r²SCAN predicts that trigonal NbV5 in P-3m1 (under uniaxial strain of +2% in the [0001] direction) has a unit-cell parameter a of 4.272 Å, a lattice constant c of 5.372 Å, a density of 6.798 g/cm^3, an average nearest-neighbor distance ⟨dNN⟩ of 2.591 Å, a shortest Nb nearest-neighbour distance of 2.640 Å and a largest Nb–ligand distance in the first coordination shell of 2.686 Å. HSE06+D3 predicts that GeI3 in R-3 has a unit-cell parameter a of 7.430 Å, a lattice constant c of 23.47 Å, a density of 4.026 g/cm^3, an average nearest-neighbor distance ⟨dNN⟩ of 2.500 Å, a shortest I nearest-neighbour distance of 2.512 Å and a largest I–ligand distance in the first coordination shell of 2.512 Å. PBEsol gives rhombohedral Pb4Sn3Se2Te5 in R3m a unit-cell parameter a of 4.439 Å, a lattice constant c of 76.11 Å, a density of 7.596 g/cm^3 and an average nearest-neighbor distance ⟨dNN⟩ of 3.111 Å. r2SCAN+rVV10 gives PtNb2S6 in C2/m (at 2 GPa) a unit-cell parameter a of 11.53 Å, a b of 3.258 Å, a lattice constant c of 9.788 Å, a density of 5.698 g/cm^3, an average nearest-neighbor distance ⟨dNN⟩ of 2.394 Å and an average nearest-neighbor distance at the 3-coordinate S site of 2.461 Å. r²SCAN gives orthorhombic W2RuCo5 in Amm2 (under uniaxial strain of -3% in the [010] direction) a unit-cell parameter a of 4.137 Å, a b of 4.990 Å, a lattice constant c of 8.997 Å, a density of 13.65 g/cm^3, an average nearest-neighbor distance ⟨dNN⟩ of 2.472 Å and a shortest W nearest-neighbour distance of 2.495 Å. PBEsol gives tetragonal MgMnNi2N in P4/mmm a unit-cell parameter a of 3.844 Å, a lattice constant c of 3.686 Å, a density of 6.420 g/cm^3 and an average nearest-neighbor distance ⟨dNN⟩ of 2.039 Å. r²SCAN gives trigonal CdZnS2 in P3m1 a unit-cell parameter a of 3.968 Å, a lattice constant c of 26.35 Å, a density of 4.473 g/cm^3 and an average nearest-neighbor distance ⟨dNN⟩ of 2.397 Å. r2SCAN+rVV10 predicts that rhombohedral Ca2MnBr6 in R-3 has a unit-cell parameter a of 7.093 Å, a lattice constant c of 18.77 Å, a density of 3.743 g/cm^3 and an average nearest-neighbor distance ⟨dNN⟩ of 2.748 Å. r²SCAN gives cubic NiZn7 in Fm-3m a unit-cell parameter a of 7.515 Å, a density of 8.082 g/cm^3, an average nearest-neighbor distance ⟨dNN⟩ of 2.657 Å, a shortest Ni nearest-neighbour distance of 2.657 Å and a largest Ni–ligand distance in the first coordination shell of 2.657 Å. HSE06 gives rhombohedral Pb2CdSn2S5 in R-3m (+0.5% biaxial strain parallel to (0001)) a unit-cell parameter a of 4.130 Å, a lattice constant c of 49.86 Å, a density of 6.254 g/cm^3, an average nearest-neighbor distance ⟨dNN⟩ of 2.890 Å, a shortest Sn nearest-neighbour distance of 2.905 Å and a largest Sn–ligand distance in the first coordination shell of 2.911 Å. r²SCAN gives orthorhombic VCu2 in Cmcm a unit-cell parameter a of 7.604 Å, a b of 4.560 Å, a lattice constant c of 4.198 Å, a density of 8.124 g/cm^3 and an average nearest-neighbor distance ⟨dNN⟩ of 2.506 Å. PBEsol predicts that tetragonal Fe5Pt4 in I4/mmm (magnetic ordering: ferromagnetic) has a unit-cell parameter a of 7.979 Å, a lattice constant c of 3.726 Å, a density of 14.83 g/cm^3 and an average nearest-neighbor distance ⟨dNN⟩ of 2.577 Å. r²SCAN gives cubic HfScIr2 in Fm-3m a unit-cell parameter a of 6.489 Å, a density of 14.78 g/cm^3 and an average nearest-neighbor distance ⟨dNN⟩ of 2.810 Å. r²SCAN gives monoclinic Sn2Ge7Si in Cm a unit-cell parameter a of 21.45 Å, a b of 4.117 Å, a lattice constant c of 5.821 Å, a density of 5.194 g/cm^3, an average nearest-neighbor distance ⟨dNN⟩ of 2.470 Å and a lattice angle β of the conventional cell of 105.7 degrees. r²SCAN predicts that CaRuCuSi2 in F222 (I-4m2 order) has a unit-cell parameter a of 5.676 Å, a b of 5.677 Å, a lattice constant c of 10.12 Å, a density of 5.313 g/cm^3 and an average nearest-neighbor distance ⟨dNN⟩ of 2.525 Å. r²SCAN gives tetragonal La5CoSn in P4/mmm a unit-cell parameter a of 5.002 Å, a lattice constant c of 8.263 Å, a density of 7.005 g/cm^3, an average nearest-neighbor distance ⟨dNN⟩ of 3.135 Å, a shortest Co nearest-neighbour distance of 2.974 Å and a largest Co–ligand distance in the first coordination shell of 2.974 Å. HSE06 gives monoclinic ScGaAl2N4 in Pm (Pm-ordered, unlike-pair fraction 46%) a unit-cell parameter a of 5.137 Å, a b of 3.221 Å, a lattice constant c of 5.598 Å, a density of 4.027 g/cm^3 and an average nearest-neighbor distance ⟨dNN⟩ of 1.915 Å. PBEsol gives FeCo3Au3 in Cm (+3% uniaxial strain along [100]) a unit-cell parameter a of 11.51 Å, a b of 2.702 Å, a lattice constant c of 6.607 Å, a density of 14.30 g/cm^3, an average nearest-neighbor distance ⟨dNN⟩ of 2.510 Å and a shortest Au nearest-neighbour distance of 2.632 Å. HSE06 gives orthorhombic In2Al2PAs3 in Cmm2 (-3% biaxial strain parallel to (001)) a unit-cell parameter a of 7.979 Å, a b of 8.003 Å, a lattice constant c of 6.016 Å, a density of 4.663 g/cm^3, an average nearest-neighbor distance ⟨dNN⟩ of 2.444 Å and a shortest In nearest-neighbour distance of 2.540 Å. r2SCAN+D3(BJ) predicts that C6H15N3O7 in P21 (at 3 GPa) has a unit-cell parameter a of 7.155 Å, a b of 5.254 Å, a lattice constant c of 12.28 Å, a density of 1.738 g/cm^3, an average nearest-neighbor distance ⟨dNN⟩ of 1.119 Å and a shortest H nearest-neighbour distance of 1.019 Å. In the lab, C6H15N3O7 (P21) shows a = 7.851, b = 5.441, c = 12.806 Å (X-ray diffraction, on the paper's own axes). r²SCAN gives tetragonal Ba2SrSn2O7 in I4/mmm (P = 5 GPa) a unit-cell parameter a of 4.071 Å, a lattice constant c of 21.17 Å, a density of 6.736 g/cm^3, an average nearest-neighbor distance ⟨dNN⟩ of 2.193 Å, a shortest O nearest-neighbour distance of 2.017 Å and a largest O–ligand distance in the first coordination shell of 2.061 Å. r²SCAN predicts that Nb5Ru in P4/mmm has a unit-cell parameter a of 3.239 Å, a lattice constant c of 9.813 Å, a density of 9.123 g/cm^3, an average nearest-neighbor distance ⟨dNN⟩ of 2.803 Å, a shortest Ru nearest-neighbour distance of 2.777 Å and a largest Ru–ligand distance in the first coordination shell of 2.777 Å. r²SCAN gives tetragonal Pd2CuGa in P4/mmm (-0.8% biaxial strain parallel to (001)) a unit-cell parameter a of 3.951 Å, a lattice constant c of 3.504 Å, a density of 10.50 g/cm^3, an average nearest-neighbor distance ⟨dNN⟩ of 2.641 Å, a shortest Pd nearest-neighbour distance of 2.641 Å and a largest Pd–ligand distance in the first coordination shell of 2.794 Å. r²SCAN predicts that trigonal Hf3ZrP4 in P3m1 has a unit-cell parameter a of 3.672 Å, a lattice constant c of 12.39 Å, a density of 8.613 g/cm^3 and an average nearest-neighbor distance ⟨dNN⟩ of 2.589 Å. r²SCAN predicts that orthorhombic Ca2AuN in Cmcm has a unit-cell parameter a of 3.539 Å, a b of 18.16 Å, a lattice constant c of 4.924 Å, a density of 6.113 g/cm^3 and an average nearest-neighbor distance ⟨dNN⟩ of 2.521 Å. In experiments on Ca2AuN (Cmcm), a = 3.581, b = 18.064, c = 4.919 Å (diffraction, on the paper's own axes). PBEsol gives monoclinic Rb2CaZn2S4 in C2/m a unit-cell parameter a of 15.18 Å, a b of 3.956 Å, a lattice constant c of 7.713 Å, a density of 3.570 g/cm^3, an average nearest-neighbor distance ⟨dNN⟩ of 2.587 Å and a lattice angle β of the conventional cell of 109.2 degrees. HSE06 gives rhombohedral Pb3Cd2S3Te2 in R3m (under uniaxial strain of +1.5% in the [1-100] direction) a unit-cell parameter a of 4.281 Å, a lattice constant c of 51.63 Å, a density of 7.361 g/cm^3, an average nearest-neighbor distance ⟨dNN⟩ of 2.908 Å, a shortest Te nearest-neighbour distance of 2.989 Å and a largest Te–ligand distance in the first coordination shell of 3.253 Å. r²SCAN predicts that tetragonal Nb5Te4 in I4/m has a unit-cell parameter a of 10.37 Å, a lattice constant c of 3.705 Å, a density of 8.126 g/cm^3, an average nearest-neighbor distance ⟨dNN⟩ of 2.806 Å, a shortest Nb nearest-neighbour distance of 2.788 Å and a largest Nb–ligand distance in the first coordination shell of 3.018 Å. Measurements on Nb5Te4 (I4/m) find a = 10.231, c = 3.719 Å (diffraction). r²SCAN predicts that TaGeW2Si2 in Amm2 (at 20 GPa) has a unit-cell parameter a of 3.277 Å, a b of 4.173 Å, a lattice constant c of 12.14 Å, a density of 13.54 g/cm^3, an average nearest-neighbor distance ⟨dNN⟩ of 2.519 Å and a shortest Ge nearest-neighbour distance of 2.588 Å. HSE06 gives rhombohedral Be2Mg3Se2Te3 in R3m (+1% biaxial strain parallel to (0001)) a unit-cell parameter a of 4.202 Å, a lattice constant c of 52.11 Å, a density of 3.949 g/cm^3, an average nearest-neighbor distance ⟨dNN⟩ of 2.509 Å, a shortest Te nearest-neighbour distance of 2.412 Å and a largest Te–ligand distance in the first coordination shell of 2.787 Å. r²SCAN gives Ba2CuO3 in Immm (+2.4% biaxial strain in the (001) plane) a unit-cell parameter a of 3.889 Å, a b of 4.215 Å, a lattice constant c of 12.84 Å, a density of 6.093 g/cm^3, an average nearest-neighbor distance ⟨dNN⟩ of 2.187 Å and a shortest O nearest-neighbour distance of 1.904 Å. r²SCAN gives tetragonal V8Mo in I4/mmm a unit-cell parameter a of 9.019 Å, a lattice constant c of 2.997 Å, a density of 6.860 g/cm^3 and an average nearest-neighbor distance ⟨dNN⟩ of 2.567 Å.